MACE-MPA-0+D3(BJ) (machine-learned potential) predicts that Zr$_3$S$_2$Se$_4$ (C2/m) has a G$_{VRH}$ of 25.48 GPa, a polycrystalline Young's modulus (Hill) of 62.03 GPa and a ν (Hill average) of 0.217.

r²SCAN+rVV10 predicts that C (Fd$\bar{3}$m) has a G$_{VRH}$ of 549.9 GPa, a polycrystalline Young's modulus (Hill) of 1176 GPa, a C$_{11}$ of 1113 GPa, a C$_{12}$ of 125.6 GPa and a C$_{44}$ of 590.9 GPa. When it is measured, the shear modulus is 535 GPa (diamond, isotropic average), the Young's modulus is 1200 GPa (diamond, natural diamond), the C11 is 1076 GPa (diamond, 300 K), the C12 is 125 GPa (diamond, single crystal, 298 K, adiabatic) and the C44 is 578 GPa (single crystal, 300 K).

MACE-MPA-0 (machine-learned potential) gives Ni$_2$CoFe (I$\bar{4}$m2) a G$_{VRH}$ of 93.91 GPa, a polycrystalline Young's modulus (Hill) of 242.3 GPa, a C$_{11}$ of 254.3 GPa, a C$_{12}$ of 159.2 GPa, a C$_{13}$ of 156.4 GPa and a C$_{33}$ of 282.3 GPa.

r²SCAN+D3(BJ) gives wurtzite GaSb (P6$_3$mc) a G$_{VRH}$ of 34.02 GPa, a polycrystalline Young's modulus (Hill) of 85.04 GPa, a C$_{11}$ of 105.5 GPa, a C$_{12}$ of 39.77 GPa and a C$_{13}$ of 23.15 GPa. As measured, GaSb (cubic, F-43m) has a Young's modulus of 76 GPa (298 K). As measured, GaSb (phase not stated) has a shear modulus of 34.2 GPa (isotropic average).

PET-OMat-S (machine-learned potential) predicts that PtPd (P4/mmm) (constrained to the PdNi lattice) has a G$_{VRH}$ of 111.5 GPa, a polycrystalline Young's modulus (Hill) of 308.8 GPa, a C$_{11}$ of 570.4 GPa, a C$_{12}$ of 334.5 GPa, a C$_{13}$ of 420.7 GPa and a C$_{33}$ of 529.5 GPa.

MACE-MPA-0 (machine-learned potential) gives rocksalt GaAs a G$_{VRH}$ of 35.42 GPa, a polycrystalline Young's modulus (Hill) of 91.73 GPa, a C$_{11}$ of 156.1 GPa, a C$_{12}$ of 33.64 GPa, a C$_{44}$ of 24.14 GPa and a ν (Hill average) of 0.295. Experiment gives GaAs (F-43m) a shear modulus of 46.6 GPa and a Young's modulus of 119 GPa (single crystal). Experiment gives GaAs (sphalerite, F-43m) a Poisson's ratio of 0.29.

PET-MAD-S 1.6 (machine-learned potential) predicts that YSc$_5$N$_6$ (C2/m) has a G$_{VRH}$ of 155.1 GPa, a polycrystalline Young's modulus (Hill) of 362.8 GPa, a ν (Hill average) of 0.170, a longitudinal wave velocity of the polycrystalline aggregate of 9.162 km/s, a polycrystalline shear wave velocity of 5.779 km/s and a Debye temperature from elastic constants of 830.5 K.

GGA-PBEsol gives Pb3S2Se (I4/mmm) a G$_{VRH}$ of 31.62 GPa, a polycrystalline Young's modulus (Hill) of 80.15 GPa, a C$_{11}$ of 98.11 GPa, a C$_{12}$ of 59.96 GPa and a C$_{13}$ of 14.21 GPa.

GGA-PBEsol gives HgLi$_2$GeO$_4$ (C222$_1$) a G$_{VRH}$ of 22.26 GPa, a polycrystalline Young's modulus (Hill) of 60.31 GPa, a ν (Hill average) of 0.355, a longitudinal wave velocity of the polycrystalline aggregate of 4.132 km/s and a polycrystalline shear wave velocity of 1.961 km/s.

PET-OMat-S (machine-learned potential) gives Pt$_4$Y$_3$ (R$\bar{3}$) a G$_{VRH}$ of 28.38 GPa, a polycrystalline Young's modulus (Hill) of 78.47 GPa, a C$_{11}$ of 140.4 GPa, a C$_{12}$ of 93.53 GPa, a C$_{13}$ of 88.28 GPa and a C$_{33}$ of 186.8 GPa.

GGA-PBEsol predicts that ZnCdMgO$_3$ (P3m1) has a G$_{VRH}$ of 31.90 GPa, a polycrystalline Young's modulus (Hill) of 87.75 GPa, a C$_{11}$ of 167.5 GPa, a C$_{12}$ of 88.40 GPa and a C$_{13}$ of 83.19 GPa.

GGA-PBEsol gives ordered Mg$_{0.25}$Zn$_{0.75}$S (P3m1) (constrained to the CdZn$_3$S$_4$ lattice) a G$_{VRH}$ of 28.22 GPa, a polycrystalline Young's modulus (Hill) of 73.91 GPa, a C$_{11}$ of 105.7 GPa, a C$_{12}$ of 47.91 GPa and a C$_{13}$ of 37.47 GPa.

MACE-MPA-0 (machine-learned potential) gives HfGe$_2$Si$_3$N$_8$ (Pm) (remark: doubtful: the cell is unstable against strain in DFT) a G$_{VRH}$ of 64.16 GPa and a polycrystalline Young's modulus (Hill) of 171.1 GPa.

GGA-PBEsol predicts that Al$_3$AgNa$_2$O$_6$ (C2/c) has a G$_{VRH}$ of 70.69 GPa, a polycrystalline Young's modulus (Hill) of 182.7 GPa, a frequency of the highest optical mode at Γ in the computed cell of 649.3 1/cm, an energy measured from that of the C2/m ordering with an unlike-pair fraction of 67% of -7.281 meV atom⁻¹, a ν (Hill average) of 0.292 and a longitudinal wave velocity of the polycrystalline aggregate of 7.208 km/s.

SevenNet-l3i5 (machine-learned potential) predicts that FeCoPdCu (Pmmm) (remark: doubtful: it relaxed to a cell whose proportions differ from the given one's by over 8%) has a G$_{VRH}$ of 55.70 GPa, a polycrystalline Young's modulus (Hill) of 150.4 GPa, a ν (Hill average) of 0.350, a longitudinal wave velocity of the polycrystalline aggregate of 5.080 km/s, a polycrystalline shear wave velocity of 2.443 km/s and a Debye temperature from elastic constants of 350.8 K.

PET-OMat-S (machine-learned potential) gives Zr$_2$InAlN$_4$ (Cmmm) a G$_{VRH}$ of 73.95 GPa and a polycrystalline Young's modulus (Hill) of 196.3 GPa.